Simulation summary

compound; space group; method; result; lab value
SrNi₂Ge₂; #139; DFT-r2SCAN; "per cent change in a-axis length for a unit-cell volume change of 1 per cent 0.23; axial strain εc (%) at a volume strain of 1% 0.54"; -
LaCr₂Al₂₀; #227; DFT-r2SCAN; "first moment of the normalized lanthanum partial phonon density of states 122 1/cm; first moment of the normalized chromium partial phonon density of states 230 1/cm; first moment of the normalized aluminum partial phonon density of states 239 1/cm"; -
sodium orthoantimonate; #13; DFT-r2SCAN; "rms displacement of Na along the a axis at 298 K 0.109 Å; root mean square displacement (RMSD) of Na along the crystallographic b axis at 298 K 0.114 Å; rms displacement of Na along c at 298 K 0.113 Å; rms displacement of Sb along the a axis at 298 K 0.066 Å; root mean square displacement (RMSD) of Sb along the crystallographic b axis at 298 K 0.062 Å; rms displacement of Sb along c at 298 K 0.057 Å"; -
PaAs₂; #129; DFT-r2SCAN; volume per atom 21.9 Å³/atom; volume = 21.33 Å³/atom (diffraction)